Computed values

Task: estimate the r2SCAN result for HfNiSi₃ (#65).
Answer: formation energy per atom -0.54 eV/atom

Q: What does HSE06 give for Sc₂TeO₆ (scandium tellurate) (#149)?
A: The formation energy per atom is -2.48 eV/atom.

Q: What does r2SCAN give for CaNi₃Zn₂ (#191)?
A: The formation energy per atom is -0.25 eV/atom.

Task: estimate the HSE06 result for Cs2TlSbI6 (Fm-3m).
Answer: formation energy per atom -0.99 eV/atom

Q: What does r2SCAN give for Pd₆In₂B (#123)?
A: The formation energy per atom is -0.47 eV/atom.

Q: What does PBEsol give for ScZrGe (#129)?
A: The formation energy per atom is -0.73 eV/atom.

Task: estimate the HSE06 result for Na3TaO4 (C2/m).
Answer: formation energy per atom -2.36 eV/atom

Task: estimate the r2SCAN result for rock-salt scandium monoantimonide.
Answer: formation energy per atom -1.12 eV/atom
As measured, it has a formation enthalpy of -224 kJ/mol (298 K, direct synthesis calorimetry).

Task: estimate the r2SCAN result for CdZn(SeCN)₄ (zinc cadmium selenocyanate) (#1).
Answer: formation energy per atom 0.17 eV/atom

Q: What does r2SCAN+rVV10 give for RbNa₂Nb₃O₉ (#38)?
A: The formation energy per atom is -2.75 eV/atom.

Task: estimate the PBE result for Zn₃PI₃ (#160).
Answer: formation energy per atom -0.36 eV/atom

Task: estimate the r2SCAN result for VO2F (Pc) (no spin).
Answer: formation energy per atom -2.64 eV/atom

Q: What does PBE give for Mg₅HgIn₃Al (#160)?
A: The formation energy per atom is -0.07 eV/atom.

Task: estimate the r2SCAN+rVV10 result for Ca₃BiBr₃ (#221).
Answer: formation energy per atom -1.86 eV/atom

Q: What does r2SCAN+rVV10 give for AsPSe₃ (#143)?
A: The formation energy per atom is -0.03 eV/atom.

Task: estimate the r2SCAN+rVV10 result for ZrCl2F (Cmcm).
Answer: formation energy per atom -2.56 eV/atom

Task: estimate the r2SCAN result for La₃O₂NSe (#160).
Answer: formation energy per atom -2.83 eV/atom

Task: estimate the HSE06 result for Na3AgS2 (Ibam).
Answer: formation energy per atom -0.97 eV/atom

Q: What does r2SCAN give for NaSiO (#164)?
A: The formation energy per atom is -1.52 eV/atom.

Task: estimate the r2SCAN result for Li3MgB4 (P-6m2).
Answer: formation energy per atom -0.15 eV/atom

Q: What does HSE06 give for KCaCl3 (Pm-3m)?
A: The formation energy per atom is -2.36 eV/atom.
Measurements on KCaCl3 (orthorhombic, Pnma) find a formation enthalpy of -1244.3 kJ/mol, or -2.5793 eV/atom (298 K).

Q: What does r2SCAN give for MnCuAs₂ (#164)?
A: The formation energy per atom is -0.19 eV/atom.

Task: estimate the r2SCAN+rVV10 result for CaNiN (calcium nickel nitride) (#187).
Answer: formation energy per atom -0.60 eV/atom

Q: What does r2SCAN+rVV10 give for Hf₃Hg₂B₄ (#187)?
A: The formation energy per atom is -0.75 eV/atom.

Task: estimate the r2SCAN+rVV10 result for SrSiF₆ (strontium silicofluoride) (#166).
Answer: formation energy per atom -3.86 eV/atom

Q: What does r2SCAN give for InPb (R-3m)?
A: The formation energy per atom is 0.01 eV/atom.
Experimentally, InPb (alloy, Fm-3m) has a formation enthalpy of 2.594 kJ/mol, or 0.01344 eV/atom (315 K, liquid tin solution calorimetry).

Task: estimate the r2SCAN+rVV10 result for LiLaCdSb₂ (#36).
Answer: formation energy per atom -0.84 eV/atom

Task: estimate the r2SCAN+rVV10 result for InTeI (#186).
Answer: formation energy per atom -0.51 eV/atom

Q: What does r2SCAN+rVV10 give for Sr3In3N (Cmcm)?
A: The formation energy per atom is -0.64 eV/atom.

Q: What does r2SCAN give for PbBeO₂ (#20)?
A: The formation energy per atom is -1.85 eV/atom.

Q: What does r2SCAN give for HgBC₄N₄ (#148)?
A: The formation energy per atom is 0.35 eV/atom.

Q: What does r2SCAN give for NaMgPdH₆ (#216)?
A: The formation energy per atom is -0.12 eV/atom.